DFT results

DFT (PBEsol) run on Zn2SeTe (space group P-4m2) finished: average volume per atom = 25.0 Å³ per atom
GLLB-SC run on Na4Au2SbAs (space group Amm2) (remark: doubtful) finished: electron effective mass m* = 0.24 m₀
DFT (PBEsol) run on anti-CdCl2-type Cs2O, under biaxial strain of -1% in the (0001) plane finished: calculated energy gap = 0.96 eV [lab value: unstrained Cs2O (R-3m): band gap = 1.65 eV (powder, 4.2 K, optical absorption)]
spline MEAM (force field) run on diamond cubic Si (space group Fd-3m) finished: ΔE relative to the 2H diamond structure = 5.17 meV/atom
SevenNet-l3i5 (machine-learned potential) run on HfZr3Se8 (space group P-43m) finished: formation enthalpy = -1.09 eV per atom
r2SCAN meta-GGA run on Mg4Zn3O7 (space group R-3m), under biaxial strain of +1.2% in the (0001) plane finished: electron effective mass m* = 0.38 m₀
DFT (PBE) run on CrFeSeTe (space group P3m1) (remark: doubtful) finished: N(E) within ~0.2 eV of EF = 0.501 states/eV per atom, spin polarisation of the electronic states near the Fermi level = 81.22 %
HSE06@PBE run on Cs2Sn2Cl3I3 (space group P-4m2) finished: calculated energy gap = 0.61 eV
MACE-MPA-0 (machine-learned potential) run on CdZn3S4 (space group P3m1) finished: formation enthalpy = -0.75 eV per atom
DFT (PBE) run on GaAl3Sb4 (space group Amm2) (remark: without LO-TO splitting) finished: highest-frequency Γ mode without LO–TO splitting = 326 cm^-1
DFT (PBEsol) run on B1 GdN finished: average volume per atom = 14.9 Å³ per atom [lab value: volume = 15.62 Å³/atom (diffraction)]
GLLB-SC run on Ti2Si3C5 (space group P3m1) finished: calculated energy gap = 2.24 eV
DFT (PBEsol) run on MnFePd3Ni3 (space group Pmmm), P = 1.5 GPa finished: magnetization M = 1.21 μB/atom
DFT (PBEsol) run on NaZn2 (space group P6/mmm), P = 8 GPa finished: relative change in volume ΔV/V0 = -14.43 %
revPBE run on TaNbC2 (space group C2/m), atomic ordering with R-3m symmetry finished: N(E) within ~0.4 eV of EF = 0.334 states/eV per atom
DFT (PBE) run on Ag3Cu9Sn4 (space group Pm), +4.5% axial strain in the [001] direction (remark: doubtful) finished: E_strained − E_unstrained = 5.562 meV/atom
DFT (PBE) run on TmCu2In (space group Fm-3m) finished: magnetization M = 0.36 μB/atom
DFT (PBEsol) run on ZnGeBr6, sheet finished: calculated energy gap = 1.33 eV
DFT (PBEsol) run on Pb2SSe, two-dimensional structure, biaxial in-plane strain ε = +0.75% (remark: doubtful) finished: E_vac − E_CBM = 3.21 eV
PET-OMat-S (machine-learned potential) run on WGeSi (space group I4mm), -3% biaxial strain in the (001) plane finished: average volume per atom = 13.9 Å³ per atom
DFT (PBE) run on V2Fe3C2 (space group C2/c) finished: formation enthalpy = -0.17 eV per atom
PBEsol+D3(BJ) run on GaB3N2P2 (space group Pmm2) finished: formation enthalpy = -0.06 eV per atom
DFT (PBEsol) run on Li2TaNbO6 (space group R3), +2.4% axial strain in the [1-100] direction finished: mean transverse normal strain = -0.489 %
DFT (PBEsol) run on HfZr2GeO8 (space group Pmm2) finished: formation enthalpy = -2.94 eV per atom
DFT (PBE) run on SrPbTi2O6 (space group P4/mmm), under biaxial strain of +0.75% in the (001) plane (remark: doubtful) finished: directionally averaged hole effective mass (harmonic mean) = 1.699 m₀
DFT (PBEsol) run on NbW2Mo (space group C2/m), C2/m configuration, 67% heteroatomic pairs finished: average volume per atom = 16.0 Å³ per atom
DFT (PBEsol) run on VSnS4, sheet, +2% biaxial strain in its plane (remark: without LO-TO splitting) finished: highest-frequency Γ mode without LO–TO splitting = 329 cm^-1
DFT (PBEsol) run on TaNbN2 (space group Amm2) finished: a-axis lattice constant = 5.731 Å, cell parameter along the b axis = 2.930 Å, lattice constant c = 15.22 Å, theoretical density = 11.77 g/cm³, average distance from each atom to its closest neighbor = 2.210 Å
MACE-MPA-0 (machine-learned potential) run on BaCo2As2 (space group I4/mmm), +1.5% biaxial strain in the (001) plane finished: E_strained − E_unstrained = 2.419 meV/atom, avg. in-plane stress (+ = tension) = 1.176 GPa
DFT (PBE) run on AlGaN2 (space group P3m1), uniaxially strained by -1.5% along [1-100], zero transverse strain (remark: without LO-TO splitting) finished: highest-frequency Γ mode without LO–TO splitting = 695 cm^-1
PBE+D3(BJ) run on Bi2In2Se3Te3 (space group Cm) finished: theoretical density = 6.993 g/cm³, average distance from each atom to its closest neighbor = 2.776 Å, a-axis lattice constant = 15.25 Å, cell parameter along the b axis = 4.097 Å, lattice constant c = 9.704 Å, interaxial angle β in the conventional cell = 97.00 deg
DFT (PBE) run on NaLuS2 (space group R-3m), sheared by +3.6% between the [1-100] and [11-20] axes finished: average distance from each atom to its closest neighbor = 2.731 Å, shortest bond length from S to its first coordination sphere = 2.681 Å, longest S–neighbour distance in the first coordination sphere = 2.951 Å